Simulation summary

Q: What does r²SCAN give for a neutral vacancy on the Sb sublattice in cubic Li2PtSb (F-43m, #216)?
A: The total magnetic moment difference (cell with one vacancy minus perfect cell) is 0.00 μ_B.

Task: estimate the r²SCAN result for the (101) face of orthorhombic KRhCd3 (Imma, #74).
Answer: E_surf 0.57 J/m2

Q: What does RPBE give for the (001) surface of PrCoGe (P4/nmm) (remark: on (001), next to Pr)?
A: The ΔE‡(CO2* dissociation, RPBE) is 0.97 eV and the E_ads(dissociated CO2, adjacent fragments, RPBE) is -0.47 eV.

Q: What does the study of a defect in HSE06 (with r2SCAN's lattice and size correction) give for a Mn-for-Mg substitution in monoclinic Mg6Se5S (C2/m, #12)?
A: The donor ionisation energy E_C − E_D calculated with HSE06 is 2.58 eV and the HSE06 trap depth of the deepest defect level, relative to the nearest band edge is 0.20 eV.

Q: What does r2SCAN, against HSE06's band edges give for the Cu interstitial in cubic In3Ga5O12 (Ia-3d, #230)?
A: The depth of the defect's deepest level from the nearer band edge is 1.43 eV.

Task: estimate the r²SCAN result for cubic MgWRu2 (Fm-3m, #225).
Answer: net magnetic moment μ 0.00 μ_B/atom

Q: What does PBEsol give for cubic CsIr2O6 (Fd-3m, #227)?
A: The net magnetic moment μ is 0.07 μ_B/atom.

Task: estimate the HSE06 result for FeSi8As7S8 (P1).
Answer: calculated min. direct gap 0.99 eV

Task: estimate the r²SCAN result for ZrNb2N (P4/nmm).
Answer: net magnetic moment μ 0.00 μ_B/atom

Q: What does r²SCAN give for monoclinic MnPd8Te2 (C2/m, #12)?
A: The atomic volume is 16.4 Å^3/atom.

Task: estimate the HSE06 with spin-orbit coupling where it matters, over all directions result for rhombohedral La6UO12 (R-3, #148) (remark: or more).
Answer: m_e* 50.00 m0

Task: estimate the rev-vdW-DF2 result for cassiterite (tin dioxide).
Answer: atomic volume 12.4 Å^3/atom
Measurements on it find a volume of 11.92 Å³/atom (diffraction).

Q: What does r2SCAN+rVV10 give for orthorhombic Pr2Au5Zn5 (Pmmm, #47)?
A: The atomic volume is 18.8 Å^3/atom.

Task: estimate the HSE06 result for monoclinic Nd8P4S3 (C2/m, #12) (remark: 4f levels left out).
Answer: calculated energy gap 0.00 eV

Task: estimate the G₀W₀@r2SCAN (with r2SCAN's spin-orbit coupling added) result for orthorhombic Ba2Sc2O5 (Ima2, #46).
Answer: calculated G0W0+SOC direct–fundamental gap difference 0.00 eV

Task: estimate the r²SCAN result for the (11-23) surface of Ta2V3Mn (R-3m) (no spin).
Answer: E_surf 3.31 J/m2

Q: What does r²SCAN give for the (10-12) face of trigonal HfZr3C2 (P-3m1, #164)?
A: The E_surf is 1.75 J/m2.

Q: What does r²SCAN give for hexagonal Sc2MgO (P6_3/mmc, #194)?
A: The shear modulus G is 45 GPa and the Young's modulus is 114 GPa.

Q: What does r²SCAN give for trigonal MgAl2Si2 (P-3m1, #164)?
A: The theoretical density is 2.35 g cm⁻³, the energy relative to competing phases is 39 meV atom⁻¹, the cohesive energy of the solid is 3.67 eV atom⁻¹ and the Fermi-level density of states is 0.13 per eV per atom.

Q: What does rev-vdW-DF2 give for monoclinic ScTeSe4 (C2/m, #12)?
A: The net magnetic moment μ is 0.00 μ_B/atom.

Q: What does r²SCAN give for the (131) face of orthorhombic PrNiGe3 (Cmmm, #65) (spin-unpolarized)?
A: The work function is 3.86 eV.

Q: What does RPBE give for the (111) surface of L12 Fe3Ga (Pm-3m)?
A: The RPBE adsorption energy of O is -0.24 eV.

Task: estimate the r²SCAN result for the (110) surface of Sr16Ge15NbO48 (Fm-3m).
Answer: E_surf 1.46 J/m2

Task: estimate the HSEsol result for cubic Cu24Ta7PSe32 (P-43m, #215).
Answer: calculated energy gap 2.08 eV

Task: estimate the r2SCANh result for trigonal BiCuTe2 (P3m1, #156).
Answer: atomic volume 29.6 Å^3/atom

Task: estimate the r²SCAN result for CaSb2Te4 (R-3m) (elements: metals).
Answer: minimum anti-site pair energy -0.05 eV

Q: What does r²SCAN give for the (100) surface of RhNbO4 (I41md)?
A: The E_surf is 1.06 J/m2.

Q: What does r²SCAN give for tetragonal Mg4Au3Ge (P4/mmm, #123)?
A: The atomic volume is 17.9 Å^3/atom.

Q: What does the RPA on two polymorphs (on r2SCAN's orbitals) give for Hf2Ge (P-62m)?
A: The RPA energy relative to the other polymorph is 49 meV atom⁻¹.

Task: estimate the r²SCAN result for a neutral vacancy on the S sublattice in orthorhombic ZnBe2S3 (Fdd2, #43) (S-rich growth conditions).
Answer: defect formation enthalpy ΔH_f 3.96 eV

Task: estimate the LDA result for hexagonal CaNi3ZnAl (P-6m2, #187).
Answer: formation enthalpy -0.40 eV atom⁻¹

Q: What does r²SCAN give for tetragonal HgBeSi2N4 (I-4, #82)?
A: The formation enthalpy is -0.68 eV atom⁻¹.